Computed values

We ran DFT (LDA) on ZnMgO2 [P3m1] ((0001) in-plane biaxial strain of +2%) (remark: doubtful) and found that its reciprocal of the direction-averaged inverse hole effective mass is 0.710 m0.
We ran DFT-PBE on B1 hafnium(III) nitride ((001) in-plane biaxial strain of -0.8%) (remark: without LO-TO splitting) and found that its highest Γ-point phonon frequency is 510 cm-1.
When silicon(IV) oxide [P6222] is calculated with DFT-PBE, the mean atomic volume is 14.2 Å³ per atom. Experimentally, SiO2 (P6222) has a volume of 13.23 Å³/atom (diffraction).
We ran PBE0@PBE on 14H-SiC [P3m1] (+1.6% biaxial strain in the (0001) plane, other dimensions held) and found that its calculated minimum vertical band gap is 4.577 eV. In the lab, unstrained SiC (3C, F-43m) shows a smallest direct gap of 5.8 eV (X5v-X1c critical point transition, assigned with band calculation, reflectivity).